crystal; symmetry; expt.; theory; remark; result
LiMn₂AsO₆; P1, no. 1; -; r²SCAN+U; -; "density 4.77 g/cm³; energy above competing phases 27 meV/atom"
Tl₂Ca₃(CN₂)₄; P3̄m1, no. 164; -; r²SCAN+rVV10; -; theoretical band gap 2.4 eV
TlAg₃S₂; C2/m, no. 12; -; PBE; -; net magnetic moment 0.0 μB per atom
Ra₂CaMoO₆; Fm3̄m, no. 225; -; PBEsol, harmonic; -; "lowest optical phonon at Γ (negative if imaginary) by PBEsol 61 cm⁻¹; highest phonon at Γ without the LO shift by PBEsol 779 cm⁻¹; lowest phonon among the waves that double the cell (negative if imaginary) by PBEsol 59 cm⁻¹; most imaginary phonon (negative, or 0 if there is none) by PBEsol 0 cm⁻¹; top of the phonon spectrum by PBEsol 779 cm⁻¹; mean phonon frequency by PBEsol 282 cm⁻¹"
TlFeO₂; R3̄c, no. 167; -; r²SCAN; -; formation energy -1.4 eV per atom
Cu₃Nb₂O₈; P1̄, no. 2; -; r²SCAN; -; formation energy -1.9 eV per atom
Na4SnSe4; P-421c; Na4SnSe4 (tetragonal): density = 3.607 g/cm³ (single crystal, calculated from X-ray cell); r²SCAN+rVV10; -; "density 3.68 g/cm³; energy above competing phases -32 meV/atom; cohesive energy 3.17 eV/atom"
K₂PtSe₂; Immm, no. 71; -; r²SCAN+rVV10; -; "density 5.43 g/cm³; cohesive energy 3.74 eV/atom"
MgZn₂AlN₃; P2/m, no. 10; -; an optimally tuned hybrid (PBE-based, with a spin-orbit correction); -; theoretical excess of the least direct gap over the band gap, by the optimally tuned hybrid 0.00 eV
Ba₅Ni₅Bi; P6̄m2, no. 187; -; r²SCAN; -; volume 28 Å³ per atom
LaBiOS2; P21/m; LaBiOS2 (P4/nmm): optical gap = 1.0 eV (from a Tauc plot that assumes a direct transition, at an unstated temperature, by diffuse reflectance, on a powder); HSE06; -; theoretical least direct gap 1.25 eV
LuCuS₂; P6₃mc, no. 186; -; r²SCAN; -; theoretical band gap 1.5 eV
NaSn₄(PO₄)₃; R3c, no. 161; density = 4.099 g/cm³ (calculated from X-ray cell, X-ray diffraction); r²SCAN; -; "density 3.98 g/cm³; energy above competing phases -22 meV/atom; cohesive energy 4.99 eV/atom"
Pd₂NiSi; Pnma, no. 62; -; r²SCAN; -; net magnetic moment 0.0 μB per atom
NbMoCl₆; C2, no. 5; -; r²SCAN+U+rVV10; -; volume 24 Å³ per atom
L10 PdZn; -; -; r²SCAN; -; bulk modulus 162 GPa
Fr2NaLuCl6; Fm-3m; -; r²SCAN+rVV10; -; formation energy -2.5 eV per atom
K2IrBr2F4; C2/m; -; r²SCAN; -; theoretical least direct gap 0.50 eV
Ca₂BiI; R3̄m, no. 166; -; r²SCAN; -; formation energy -1.4 eV per atom
Ti₂Fe₃Sb₂; R3m, no. 160; -; r²SCAN; -; formation energy -0.2 eV per atom
EuRhGa2; Cmcm; -; r²SCAN; -; bulk modulus 66 GPa
LiYbF4; I41/a; -; r²SCAN+rVV10; the magnetic order is undecided; net magnetic moment 0.2 μB per atom
Cr₃O₄; P1̄, no. 2; -; HSE06; -; "largest atomic moment 3.02 μB; magnetisation 0.00 T; lead of parallel spins over the best other order -92 meV per magnetic atom"
LiSr₂AlO₄; Cmc2₁, no. 36; -; r²SCAN; -; volume 14 Å³ per atom